Relaxed structures from a DFT study of interstitial P in ZrSiO4 (I41/amd)

They can include metastable forms and reference structures, such as a clean host or a free molecule. Learned potentials proposed many of the starting structures, and made any amorphous part.

A periodic cell (O168PSi42Zr42, charge +4, atomic moments summing to 0.7 μB), relaxed in r2SCAN with forces of up to 0.14 eV/Å left:
253
Lattice="-13.2452 0 5.988 -6.6226 -13.2452 0 3.3113 3.3113 14.9701" pbc="T T T"
O -4.54 -8.201 0.318
Si -3.314 -4.883 0.718
O -6.678 -12.711 1.18
O -6.428 -10.295 1.718
O -9.905 -12.779 1.815
O -3.309 -6.114 1.794
O -3.317 -3.705 1.826
P -7.361 -11.572 1.922
Si -6.615 -4.928 2.248
Zr -3.321 -1.635 2.247
O -7.85 -8.122 2.61
O -5.368 -8.318 2.658
O -5.401 -1.621 2.683
O -1.209 -1.635 2.664
Si -5.15 -10.043 3.026
O -12.064 -11.589 3.334
O -7.83 -4.971 3.322
O -5.398 -4.986 3.321
O -7.802 -11.753 3.361
Si -6.704 -8.15 3.708
Zr -9.939 -4.954 3.745
Zr -10.042 -11.589 3.775
Zr -3.307 -4.918 3.763
Si -6.625 -1.63 3.751
O -9.889 -9.497 4.146
O -3.314 -7.102 4.116
O -9.926 -7.061 4.167
O -9.938 -2.864 4.176
O -3.315 -2.858 4.168
O -3.315 -0.421 4.168
O -6.377 -9.641 4.335
O -13.25 -9.509 4.822
O -13.244 -7.082 4.817
O -6.614 -2.86 4.816
O 0.038 -0.473 4.832
O -6.647 -0.417 4.835
O -6.634 -7.092 4.872
Si -9.9 -8.285 5.231
Zr -13.242 -4.995 5.229
Si -9.936 -1.644 5.244
Si -3.313 -1.641 5.246
Zr -6.572 -11.715 5.289
Zr -13.298 -11.587 5.281
Zr -6.631 -4.915 5.25
O -8.703 -11.576 5.632
O -2.106 -4.969 5.645
O -17.882 -11.629 5.663
O -11.164 -11.581 5.668
O -11.156 -4.991 5.665
O -8.71 -4.976 5.66
O -4.538 -4.976 5.653
O -15.43 -11.455 5.773
O -15.342 -8.281 6.296
O -11.117 -8.295 6.306
O -8.649 -8.333 6.268
O -4.595 -8.285 6.296
O -8.724 -1.659 6.328
O -2.086 -1.654 6.306
O -11.163 -1.631 6.318
O -4.534 -1.642 6.313
Si -9.917 -11.591 6.724
Zr -13.191 -8.289 6.705
Si -9.933 -4.995 6.73
Si -3.317 -4.975 6.731
Zr -13.249 -1.736 6.747
Zr -6.619 -1.641 6.748
Si -16.702 -11.587 6.775
Zr -6.63 -8.208 6.851
O -6.596 -10.36 7.077
O -13.222 -10.359 7.167
O -13.272 -6.216 7.159
O -6.625 -6.16 7.183
O -13.244 -3.771 7.168
O -6.626 -3.73 7.158
O 0.004 0.434 7.166
O -6.652 0.454 7.174
O -9.92 -10.372 7.798
O -17.026 -10.301 7.848
O -9.912 -6.223 7.794
O -3.312 -6.214 7.774
O -9.947 -3.773 7.799
O -3.32 -3.759 7.805
O -3.29 0.435 7.794
O -9.924 0.465 7.859
Zr -16.417 -8.08 8.127
Si -13.224 -11.574 8.244
Si -6.602 -11.558 8.21
Zr -9.933 -8.303 8.243
Zr -3.306 -8.301 8.207
Si -13.252 -5 8.236
Si -6.628 -4.931 8.25
Zr -9.926 -1.719 8.216
Zr -3.315 -1.659 8.228
O -12.027 -8.28 8.64
O -12.023 -1.658 8.645
O -14.47 -8.346 8.667
O -7.838 -8.274 8.67
O -5.408 -8.273 8.675
O -7.851 -1.661 8.666
O -1.221 -1.667 8.652
O -5.411 -1.639 8.659
O -12.01 -11.604 9.312
O -14.464 -11.519 9.298
O -14.481 -4.989 9.296
O -12.032 -5.008 9.301
O -7.85 -4.953 9.312
O -5.406 -4.953 9.313
O -1.2 1.698 9.279
O 1.236 1.683 9.283
O -18.468 -11.618 9.457
Si -13.226 -8.303 9.731
Zr -9.939 -5.018 9.73
Zr -3.322 -4.968 9.723
Si -13.235 -1.682 9.727
Si -6.625 -1.651 9.738
Si -0.004 -1.657 9.728
Zr -3.281 1.641 9.717
Si -6.625 -8.274 9.755
Zr -16.409 -11.857 9.893
O -16.93 -9.56 10.076
O -9.947 -9.515 10.148
O -3.314 -7.065 10.106
O -3.3 -0.442 10.143
O -9.948 -7.091 10.15
O -9.953 -2.955 10.152
O -3.322 -2.885 10.158
O -9.905 -0.566 10.192
O -13.216 -9.521 10.796
O -6.631 -9.496 10.811
O -13.27 -7.081 10.79
O -6.638 -7.053 10.811
O -13.248 -2.902 10.791
O -6.613 -2.869 10.811
O -6.653 -0.423 10.802
O 0.001 -0.43 10.794
Si -16.653 -8.31 11.187
Si -9.958 -8.304 11.231
Si -3.326 -8.287 11.152
Zr -13.245 -4.988 11.224
Zr -6.637 -4.956 11.234
Si -3.313 -1.658 11.22
Zr 0.014 1.655 11.22
Si -9.933 -1.792 11.27
Zr -6.545 1.649 11.257
O -2.067 1.664 11.642
O -17.727 -11.699 11.738
O -15.294 -11.633 11.697
O -11.166 -5.008 11.656
O -8.724 -4.994 11.656
O -4.542 -5.026 11.667
O -2.107 -5.001 11.667
O 2.1 1.634 11.653
O -4.496 1.652 11.655
O -15.392 -8.413 12.195
O -4.539 -8.289 12.241
O -11.178 -8.294 12.301
O -8.737 -8.293 12.301
O -11.157 -1.716 12.32
O -8.71 -1.731 12.322
O -2.096 -1.654 12.297
O -4.53 -1.636 12.297
Zr -13.261 -8.299 12.707
Zr -6.675 -8.272 12.707
Si -9.945 -4.998 12.726
Si -3.326 -5.004 12.731
Zr -13.248 -1.702 12.748
Zr -6.619 -1.661 12.733
Zr 0.001 -1.641 12.705
Si -3.275 1.671 12.724
Si -9.885 1.609 12.793
O -13.284 -6.211 13.138
O -6.651 -6.193 13.149
O -13.26 -3.775 13.143
O 0.004 0.449 13.147
O -13.229 -10.383 13.15
O -6.6 -10.352 13.152
O -6.619 -3.752 13.153
O -6.59 0.429 13.161
O -16.534 -10.39 13.81
O -9.917 -10.362 13.802
O -9.943 -6.21 13.807
O -9.947 -3.779 13.803
O -3.343 -3.75 13.782
O -9.872 0.395 13.85
O -3.288 0.453 13.797
O -3.311 -6.2 13.873
Zr -3.328 -8.359 14.012
Zr -9.962 -8.283 14.232
Si -13.268 -4.994 14.216
Si -6.65 -4.975 14.215
Zr -3.312 -1.601 14.19
Si -6.605 1.649 14.234
Si 0.008 1.671 14.218
Zr -9.926 -1.695 14.251
O -14.48 -8.289 14.614
O -12.048 -8.281 14.64
O -7.849 -8.272 14.646
O -5.391 -8.228 14.614
O -12.028 -1.667 14.647
O -1.226 -1.62 14.632
O -7.829 -1.658 14.651
O -5.384 -1.661 14.656
O -14.485 -4.976 15.292
O -12.047 -4.988 15.287
O -7.853 -4.967 15.304
O -5.412 -4.997 15.281
O -7.826 1.653 15.305
O -5.388 1.66 15.306
O -1.205 1.682 15.302
O 1.233 1.668 15.295
Zr -3.363 -4.825 15.634
Si -13.267 -8.282 15.709
Si -6.627 -8.25 15.701
Zr -9.965 -4.982 15.711
Si -6.612 -1.645 15.721
Zr -9.916 1.623 15.735
Zr -3.306 1.677 15.726
O -16.56 -9.516 16.105
O -9.935 -2.9 16.149
O -3.271 -2.847 16.138
O -3.302 -0.411 16.144
O -9.965 -9.491 16.16
O -9.966 -7.061 16.162
O -9.934 -0.46 16.162
O -13.262 -9.494 16.793
O -13.272 -7.064 16.789
O -6.619 -7.044 16.799
O -13.258 -2.875 16.788
O -6.62 -2.869 16.792
O -6.611 -0.434 16.802
Si -9.978 -8.276 17.233
Zr -13.264 -4.962 17.197
Zr -6.685 -4.932 17.21
Si -9.933 -1.682 17.223
Zr -6.611 1.66 17.219
O -11.178 -4.986 17.644
O -8.732 -4.984 17.646
O -8.705 1.646 17.651
O -4.531 1.668 17.652
O -15.361 -8.29 18.235
O -11.184 -8.273 18.332
O -11.151 -1.68 18.296
O -8.713 -1.681 18.295
Zr -13.254 -8.268 18.702
Si -9.957 -4.984 18.708
Si -9.928 1.61 18.711
O -13.296 -6.186 19.141
O -13.243 -3.734 19.122
O -6.616 2.903 19.162
O -9.924 0.409 19.8
O -9.943 2.839 19.786
Si -13.267 -4.949 20.183
O -12.022 -1.622 20.627

A periodic cell (O168PSi42Zr42, charge -4, atomic moments summing to 0.6 μB), relaxed in r2SCAN:
253
Lattice="-13.2452 0 5.988 -6.6226 -13.2452 0 3.3113 3.3113 14.9701" pbc="T T T"
O -4.528 -8.271 0.305
Si -3.316 -4.974 0.756
O -7.485 -12.674 1.08
O -6.622 -10.369 1.213
O -10.036 -12.804 1.809
O -3.316 -6.196 1.823
O -3.322 -3.754 1.828
Si -6.633 -11.705 2.241
Si -6.621 -4.978 2.239
Zr -3.285 -1.638 2.231
O -7.845 -8.262 2.675
O -5.406 -8.268 2.69
O -5.397 -1.663 2.663
O -1.229 -1.654 2.716
O -12.021 -11.565 3.319
O -7.841 -4.975 3.309
O -5.404 -4.958 3.314
O -7.862 -11.618 3.381
O -5.526 -11.237 3.508
Zr -9.914 -11.594 3.749
Zr -9.931 -4.968 3.737
Zr -3.309 -4.972 3.735
Si -6.612 -1.645 3.739
Si -6.632 -8.259 3.755
O -9.845 -2.894 4.094
O -9.928 -9.488 4.174
O -9.932 -7.057 4.168
O -3.312 -7.048 4.182
O -3.313 -2.881 4.178
O -3.332 -0.439 4.172
O -13.25 -9.477 4.81
O -13.241 -7.038 4.818
O -6.615 -7.017 4.808
O -6.62 -2.867 4.804
O 0.068 -0.46 4.809
O -6.602 -0.428 4.811
O -6.724 -9.413 4.892
Zr -13.265 -11.579 5.236
Zr -6.614 -11.55 5.224
Si -9.941 -8.27 5.245
Zr -6.625 -4.944 5.239
Si -9.949 -1.718 5.22
Si -3.321 -1.657 5.242
Zr -13.247 -4.922 5.263
O -17.654 -11.239 5.472
O -15.318 -11.616 5.603
O -11.157 -11.564 5.666
O -8.725 -11.584 5.688
O -11.141 -4.967 5.656
O -8.71 -4.954 5.664
O -4.532 -4.959 5.668
O -2.092 -4.974 5.673
O -11.167 -2.028 6.213
O -15.333 -8.259 6.309
O -11.165 -8.278 6.311
O -4.531 -8.281 6.311
O -8.736 -8.241 6.333
O -8.705 -1.653 6.265
O -4.537 -1.665 6.32
O -2.104 -1.632 6.321
Si -16.547 -11.704 6.741
Si -9.948 -11.575 6.743
Zr -13.256 -8.269 6.739
Zr -6.635 -8.262 6.74
Si -3.313 -4.964 6.739
Si -9.931 -4.934 6.745
Zr -6.649 -1.621 6.751
Zr -13.223 -1.509 6.77
O -13.291 -3.757 7.126
O -13.277 -10.36 7.157
O -6.635 -10.35 7.188
O -13.241 -6.188 7.18
O -6.62 -6.171 7.164
O -6.608 -3.736 7.156
O -0.014 0.427 7.186
O -6.52 0.453 7.176
P -11.592 0.321 7.482
O -16.559 -10.367 7.769
O -9.937 -10.353 7.818
O -9.945 -6.179 7.798
O -3.315 -6.184 7.809
O -9.885 -3.751 7.845
O -3.303 -3.746 7.812
O -3.317 0.448 7.817
O -9.074 0.574 7.903
Si -6.633 -11.586 8.234
Zr -16.564 -8.334 8.235
Zr -9.943 -8.255 8.238
Zr -3.312 -8.288 8.231
Si -13.25 -4.938 8.226
Si -6.617 -4.949 8.232
Zr -3.316 -1.643 8.23
Zr -9.958 -1.503 8.198
Si -13.274 -11.571 8.251
O -7.808 -1.684 8.647
O -14.463 -8.271 8.669
O -12.027 -8.273 8.666
O -7.849 -8.257 8.661
O -5.406 -8.268 8.657
O -5.378 -1.657 8.68
O -1.224 -1.652 8.663
O -12.014 -2.026 8.756
O -12.002 -11.579 9.292
O -14.469 -4.951 9.309
O -12.04 -4.963 9.317
O -7.826 -4.969 9.313
O -5.393 -4.95 9.301
O -1.228 1.66 9.312
O 1.213 1.658 9.303
O -14.374 -11.382 9.435
Zr -16.592 -11.625 9.623
Zr -9.949 -11.577 9.732
Si -13.245 -8.263 9.74
Si -6.625 -8.269 9.728
Zr -3.309 -4.973 9.739
Zr -9.937 -4.913 9.71
Si -13.231 -1.713 9.749
Si -6.617 -1.649 9.731
Si -0.003 -1.646 9.731
O -16.544 -9.489 10.147
O -3.319 -7.062 10.142
O -9.933 -9.481 10.163
O -9.937 -7.038 10.153
O -9.871 -2.899 10.211
O -3.3 -2.875 10.161
O -9.933 -0.439 10.185
O -3.303 -0.43 10.159
O -6.641 -9.497 10.784
O -13.192 -9.448 10.848
O -13.256 -7.037 10.805
O -6.622 -7.044 10.789
O -6.614 -2.864 10.814
O -6.62 -0.424 10.8
O -0.003 -0.425 10.798
O -13.335 -2.886 10.877
Zr -13.259 -11.556 11.229
Si -16.555 -8.285 11.222
Si -9.933 -8.254 11.227
Si -3.317 -8.288 11.225
Zr -13.249 -4.957 11.234
Zr -6.63 -4.953 11.226
Si -9.923 -1.661 11.237
Si -3.306 -1.652 11.227
Zr -0.002 1.671 11.226
O -4.529 -4.968 11.65
O 2.084 1.674 11.627
O -17.791 -11.617 11.708
O -15.308 -11.614 11.701
O -11.163 -4.955 11.666
O -8.714 -4.963 11.654
O -2.091 -4.975 11.655
O -4.526 1.663 11.652
O -2.092 1.662 11.659
O -15.337 -8.277 12.303
O -11.148 -8.25 12.305
O -8.717 -8.262 12.3
O -4.557 -8.3 12.251
O -11.144 -1.676 12.318
O -8.708 -1.633 12.323
O -4.527 -1.649 12.296
O -2.087 -1.646 12.299
Zr -13.239 -8.269 12.731
Zr -6.607 -8.247 12.724
Si -9.933 -4.959 12.722
Si -3.312 -4.977 12.732
Zr -13.245 -1.638 12.721
Zr -6.621 -1.638 12.72
Zr 0.005 -1.642 12.729
Si -9.928 1.643 12.723
Si -3.313 1.656 12.728
O -6.669 -6.136 13.109
O -0.007 0.444 13.137
O -13.232 -10.358 13.169
O -6.624 -10.361 13.151
O -13.245 -6.179 13.159
O -13.244 -3.738 13.175
O -6.617 -3.721 13.158
O -6.603 0.433 13.169
O -16.549 -10.375 13.799
O -9.941 -10.366 13.794
O -9.934 -6.177 13.797
O -3.324 -6.179 13.808
O -9.922 -3.745 13.802
O -3.31 -3.738 13.781
O -9.928 0.434 13.822
O -3.318 0.434 13.795
Zr -9.917 -8.273 14.224
Si -13.243 -4.961 14.231
Si -6.622 -4.952 14.217
Zr -3.308 -1.667 14.225
Zr -9.932 -1.648 14.225
Si -6.616 1.659 14.228
Si -0.005 1.658 14.22
Zr -3.276 -8.319 14.329
O -5.493 -8.075 14.517
O -14.462 -8.272 14.645
O -12.02 -8.267 14.644
O -7.84 -1.66 14.649
O -5.399 -1.661 14.643
O -7.864 -8.275 14.663
O -12.023 -1.654 14.656
O -1.226 -1.642 14.652
O -14.465 -4.965 15.298
O -12.018 -4.959 15.295
O -7.838 -4.965 15.294
O -5.404 -4.959 15.288
O -1.243 1.647 15.273
O 1.185 1.62 15.306
O -7.841 1.655 15.292
O -5.396 1.656 15.297
Si -13.24 -8.277 15.719
Si -6.591 -8.273 15.702
Zr -9.924 -4.962 15.719
Zr -3.3 -5.028 15.719
Si -6.618 -1.661 15.714
Zr -9.937 1.66 15.713
Zr -3.306 1.66 15.724
O -16.564 -9.497 16.116
O -9.929 -9.49 16.138
O -9.927 -7.047 16.14
O -9.919 -2.87 16.141
O -3.305 -2.885 16.138
O -9.942 -0.438 16.148
O -3.32 -0.44 16.143
O -13.235 -9.508 16.766
O -6.589 -7.059 16.796
O -13.237 -7.042 16.767
O -13.251 -2.866 16.789
O -6.618 -2.88 16.787
O -6.621 -0.437 16.77
Si -9.919 -8.27 17.213
Zr -13.233 -4.957 17.219
Zr -6.609 -4.981 17.217
Si -9.933 -1.655 17.221
Zr -6.624 1.667 17.218
O -8.701 -4.959 17.644
O -11.128 -4.922 17.622
O -8.725 1.633 17.625
O -4.519 1.683 17.634
O -15.323 -8.303 18.228
O -11.144 -8.27 18.265
O -11.163 -1.673 18.275
O -8.707 -1.652 18.28
Zr -13.255 -8.243 18.728
Si -9.925 -4.943 18.715
Si -9.947 1.644 18.703
O -13.139 -6.105 19.063
O -13.262 -3.712 19.145
O -6.69 2.847 19.142
O -10.002 0.403 19.725
O -9.938 2.866 19.755
Si -13.235 -4.952 20.2
O -12.042 -1.668 20.628

A periodic cell (O64PSi16Zr16, charge -1), relaxed in r2SCAN with forces of up to 0.26 eV/Å left:
97
Lattice="6.6226 -6.6226 5.988 6.6226 6.6226 5.988 -6.6226 -6.6226 5.988" pbc="T T T"
O -1.193 -1.605 2.647
O 1.189 -2.099 2.732
Si -0.004 -1.722 3.748
Zr 3.33 1.695 3.786
O 3.353 -2.873 4.179
O 3.229 -0.433 4.168
O 0.097 -0.445 4.756
O -0.124 -2.881 4.881
Si 3.301 -1.648 5.241
Zr -0.049 -4.96 5.264
O -4.503 -4.523 5.44
O 4.506 -4.932 5.618
O -2.154 -4.997 5.653
O 2.066 -4.945 5.67
O 2.094 1.646 5.717
O 4.527 1.624 5.665
O 2.087 -1.688 6.317
O 4.527 -1.613 6.306
Si 3.31 -4.95 6.713
Si -3.439 -4.908 6.68
Zr 6.626 -1.66 6.73
Zr -0.007 -1.645 6.732
Zr 6.664 4.905 6.727
Si 3.324 1.646 6.756
O 6.363 -6.138 7.083
O 6.539 2.826 7.126
O -0.003 -6.166 7.183
O -0.029 -3.733 7.181
O 6.645 -3.727 7.156
O 6.646 0.42 7.168
P -4.914 -6.294 7.508
O 3.317 -6.171 7.784
O -3.323 -3.714 7.807
O 3.343 -3.737 7.785
O 3.326 0.43 7.828
O 3.338 2.883 7.803
O -2.972 -6.113 7.91
Zr -3.359 -8.329 8.237
Zr 3.334 -8.256 8.225
Zr 3.314 -1.65 8.235
Si 6.616 1.642 8.238
Si 0.006 -4.945 8.255
Si 6.767 -4.912 8.289
O 5.409 -1.609 8.649
O -1.231 -8.272 8.652
O 1.221 -8.274 8.662
O 1.221 -1.688 8.652
O 7.842 -1.651 8.689
O -1.217 -1.606 8.663
O 5.47 -5.005 9.305
O 1.254 -4.945 9.294
O 5.402 1.647 9.313
O 7.834 1.661 9.307
O -1.182 -4.915 9.358
O 7.808 -4.504 9.534
Si -0.012 -8.261 9.718
Zr 3.366 -4.962 9.703
Si 0.007 -1.645 9.729
Si 6.606 -1.627 9.746
Zr 3.3 1.699 9.725
Zr 9.916 1.659 9.725
O 3.429 -9.419 10.085
O 3.306 -7.021 10.148
O 3.436 -2.881 10.083
O 9.991 -2.853 10.168
O 3.21 -0.446 10.207
O 9.928 -0.422 10.165
O -0.06 -9.478 10.786
O 0.002 -7.045 10.792
O -0.052 -2.872 10.79
O 0.085 -0.432 10.806
O 6.625 -0.397 10.808
O 6.489 -2.791 10.874
Zr -0.011 -11.549 11.179
Si 3.323 -8.25 11.21
Zr 0.018 -4.964 11.223
Zr 6.628 -4.922 11.231
Si 3.302 -1.724 11.217
Si 9.942 -1.639 11.238
O 2.097 -4.964 11.648
O 4.529 -4.972 11.642
O 2.1 -2.109 12.219
O 2.087 -8.273 12.268
O 4.524 -8.231 12.303
O 8.708 -1.653 12.293
O 4.488 -1.596 12.321
O 11.162 -1.646 12.303
Si 3.315 -4.976 12.718
Zr 6.589 -1.63 12.734
O 6.605 -6.19 13.128
O 6.593 -3.736 13.153
O 3.287 -6.2 13.786
O 3.385 -3.791 13.828
Zr 3.308 -8.278 14.222
Si 6.605 -4.974 14.198
O 7.835 -4.974 15.238
O 5.404 -4.996 15.291

A periodic cell (O64PSi16Zr16, charge +3), relaxed in r2SCAN with forces of up to 0.32 eV/Å left:
97
Lattice="6.6226 -6.6226 5.988 6.6226 6.6226 5.988 -6.6226 -6.6226 5.988" pbc="T T T"
O -1.276 -1.689 2.677
O 1.139 -1.673 2.684
Si -0.076 -1.69 3.742
Zr 3.377 1.7 3.748
O 3.223 -2.853 4.158
O 3.28 -0.418 4.191
O -0.047 -2.897 4.816
O -0.037 -0.499 4.824
Zr 0.04 -4.886 5.165
Si 3.287 -1.658 5.26
O 4.555 -4.934 5.636
O 2.186 1.623 5.621
O -2.033 -4.999 5.682
O 2.127 -4.951 5.659
O -4.488 -4.929 5.704
O 4.587 1.7 5.652
O 2.069 -1.664 6.332
O 4.516 -1.677 6.32
Si 3.352 -4.94 6.736
Zr 6.599 -1.683 6.736
Si 3.376 1.684 6.738
Zr 6.521 4.935 6.721
Si -3.262 -4.923 6.751
Zr -0.027 -1.739 6.779
O 0.256 -6.223 7.088
O 0.017 -3.834 7.136
O 6.685 0.404 7.15
O 6.619 -6.208 7.158
O 6.606 -3.762 7.188
O 6.644 2.85 7.164
O 3.339 -6.162 7.813
O -3.25 -3.714 7.835
O 3.351 -3.735 7.83
O 3.359 0.459 7.792
O 3.304 2.904 7.814
O -3.318 -6.125 7.854
Si 0.079 -4.996 8.244
Si 6.628 -4.998 8.238
Zr 3.281 -1.624 8.234
Si 6.667 1.622 8.217
Zr 3.283 -8.253 8.318
Zr -3.5 -8.117 8.31
O -1.323 -8.487 8.686
O 1.217 -8.148 8.665
O 7.812 -1.75 8.729
O -1.261 -1.722 8.663
O 1.185 -1.735 8.682
O 5.368 -1.591 8.735
O -1.173 -5.079 9.246
O 1.272 -4.989 9.308
O 5.435 -5.045 9.344
O 7.874 -5.006 9.299
O 5.461 1.586 9.315
O 7.889 1.68 9.296
Si -0.027 -8.318 9.697
Zr 3.353 -4.929 9.7
Si -0.049 -1.706 9.742
Zr 3.348 1.675 9.74
Si 6.583 -1.771 9.781
Zr 9.991 1.695 9.757
O 3.158 -0.394 10.092
O 9.953 -0.391 10.144
O 3.286 -9.468 10.183
O 3.362 -7.011 10.201
O 3.282 -2.851 10.22
O 9.847 -2.844 10.205
O 0.059 -9.533 10.787
O -0.09 -7.097 10.781
O 6.422 -3.004 10.839
O -0.057 -2.925 10.811
O -0.101 -0.468 10.797
O 6.816 -0.531 10.924
Zr 6.803 -5.141 11.178
Zr 0.034 -5.02 11.233
Si 3.102 -1.56 11.19
Si 9.936 -1.59 11.203
Zr 0.049 -11.61 11.257
Si 3.293 -8.246 11.26
O 2.162 -4.981 11.622
O 4.688 -4.795 11.847
O 4.325 -1.362 12.249
O 4.515 -8.267 12.325
O 2.073 -8.236 12.332
O 11.058 -1.656 12.341
O 1.943 -1.602 12.31
O 8.661 -1.395 12.3
P 7.129 -1.058 12.515
Si 3.304 -4.971 12.734
Zr 5.408 -2.926 12.837
O 6.694 -6.338 13.16
O 7.043 -3.978 13.2
O 3.441 -3.613 13.677
O 3.288 -6.129 13.832
Zr 3.275 -8.26 14.224
Si 6.774 -5.183 14.274
O 5.448 -4.932 15.179
O 7.903 -5.146 15.402
